According to optB86b-vdW, Na2HoScO4 (P2/m) (remark: 4f levels left out) has a computed minimum direct band gap of 4.13 eV. At the r²SCAN+rVV10 level, AsCl2F (P212121) shows a computed minimum direct band gap of 4.85 eV. At the HSE06 hybrid DFT level, Zn4Si2O7(OH)2·H2O (Imm2) shows a computed minimum direct band gap of 5.49 eV. At the DFT (PBE) level, tetragonal BaLi2S2 (I4/mmm, tetragonal) (spin-paired calculation) shows a computed minimum direct band gap of 2.01 eV. According to r2SCAN meta-GGA, Cs2Cr3S4 (Cm) has a computed minimum direct band gap of 0.94 eV. According to r²SCANh, orthorhombic AgLaO2 (Pnma, orthorhombic) has a computed minimum direct band gap of 3.21 eV, a density ρ of 6.72 g/cc and a signed distance to the hull of all other phases (positive above) of 15 meV per atom. At the HSE06 hybrid DFT level, monoclinic H2MnNa2O (Cc, monoclinic) shows a computed minimum direct band gap of 3.48 eV. According to r2SCAN meta-GGA, orthorhombic S3SnZr (Pnma, orthorhombic) has a computed minimum direct band gap of 1.26 eV. In experiments on it, the band gap is 1.16 eV (powder, optical measurement). At the HSE06 hybrid DFT level, Ba4La2SiTe5 (P-3m1) shows a computed minimum direct band gap of 0.75 eV. At the HSE06 hybrid DFT level, Ag2Lu2MgTe5 (R3m) shows a computed minimum direct band gap of 2.37 eV. At the HSE06 hybrid DFT level, orthorhombic BeTe (beryllium telluride) (Pnma, orthorhombic) shows a computed minimum direct band gap of 2.57 eV. Measurements on BeTe (F-43m) find a smallest direct gap of 4.2 eV. At the r²SCANh level, cubic CoF6PdRb2 (Fm-3m, cubic) shows a computed minimum direct band gap of 3.42 eV and a density ρ of 5.05 g/cc. According to HSE06 hybrid DFT, rhombohedral HfNNaO (R3m, rhombohedral) has a computed minimum direct band gap of 5.19 eV. According to HSE06 hybrid DFT, monoclinic Cd3Se2Te2Zn (P21, monoclinic) has a computed minimum direct band gap of 1.65 eV. According to HSE06 hybrid DFT, α-caesium lead iodide has a computed minimum direct band gap of 1.76 eV. At the r2SCAN meta-GGA level, trigonal GaInNiS4 (P3m1, trigonal) shows a computed minimum direct band gap of 0.95 eV.